DFT results

With DFT (PBEsol), we obtain for SrMg$_{2}$O$_{3}$ [Immm] a volume of 12.2 Å³ per atom.

With PET-OMAD-S (machine-learned potential), we obtain for Rh7Pt [Fm-3m] a volume of 13.7 Å³ per atom.

With r2SCAN meta-GGA, we obtain for GaB$_{4}$N$_{4}$Sb [Imm2] a volume of 9.3 Å³ per atom.

Calculations on BaSrCa$_{2}$O$_{2}$Te$_{2}$ [P3m1] (+2.4% biaxial strain in the (0001) plane) with r2SCAN meta-GGA yield a volume of 30.3 Å³ per atom.

With rVV10, we obtain for Pb2SBr2 [R-3m] a volume of 31.9 Å³ per atom.

Calculations on SrCa2LaNi [P4/mmm] with DFT-LDA yield a volume of 33.0 Å³ per atom.

With DFT (PBEsol), we obtain for Sn$_{6}$STe$_{5}$ [P$\bar{3}$m1] a volume of 29.7 Å³ per atom.

With HSEsol, we obtain for Zr4B2SnGe [P-6m2] a volume of 18.0 Å³ per atom.

Calculations on LiGaS$_{2}$ [I$\bar{4}$2d] with BEEF-vdW yield a volume of 20.4 Å³ per atom. When LiGaS2 (Pna21) is measured, the volume is 19.90 Å³/atom (diffraction).

Calculations on ScIr$_{2}$Ga$_{4}$ [R$\bar{3}$m] with r2SCAN meta-GGA yield a volume of 16.0 Å³ per atom.

Calculations on Ca2SiSe2S2 [Cc] with PET-OMat-S (machine-learned potential) yield a volume of 25.1 Å³ per atom.

Calculations on NiAu$_{3}$ [P4/mmm] with r2SCAN meta-GGA yield a volume of 15.7 Å³ per atom.

Calculations on SrCuSn$_{3}$ [I4mm] with DFT-LDA yield a volume of 24.3 Å³ per atom.

Calculations on LuRh$_{2}$PtB [P4/mmm] with PET-OMat-S (machine-learned potential) yield a volume of 14.8 Å³ per atom.

Calculations on Cd4Hg2S3TeSe2 [Cm] (-1.2% biaxial strain in the (001) plane) with DFT (PBEsol) yield a volume of 27.1 Å³ per atom.

With DFT (PBEsol), we obtain for PdIrGe [P6$_{3}$mc] a volume of 14.9 Å³ per atom.

Calculations on wurtzite GaAs [P6$_{3}$mc] (-1.5% biaxial strain in the (11-20) plane) with MS1 yield a volume of 22.6 Å³ per atom. As measured, unstrained GaAs (F-43m) has a volume of 22.59 Å³/atom (diffraction).

Calculations on TiRh$_{4}$Al$_{3}$ [I4/mmm] with rVV10 yield a volume of 14.2 Å³ per atom.

With GFN1-xTB (tight binding), we obtain for 4H-SiC [P63mc] a volume of 11.3 Å³ per atom. In experiments on SiC (R3m), the volume is 10.33 Å³/atom (diffraction).

Calculations on TaNb$_{4}$Mo [Cmmm] (-2% uniaxial strain along [100]) with r2SCAN meta-GGA yield a volume of 17.5 Å³ per atom.

With r2SCAN+rVV10, we obtain for PbSiTe$_{3}$ [P$\bar{3}$1m] a volume of 32.3 Å³ per atom.

With WC, we obtain for MgO [Fm-3m] a volume of 9.4 Å³ per atom. In the lab, MgO (Fm-3m) shows a volume of 9.35 Å³/atom (300 K, diffraction).

Calculations on SrPdAuSi2 [I-4m2] with HSE06 hybrid DFT yield a volume of 19.1 Å³ per atom.

With HSE06 hybrid DFT, we obtain for MgInGa4S8 [F-43m] a volume of 20.0 Å³ per atom.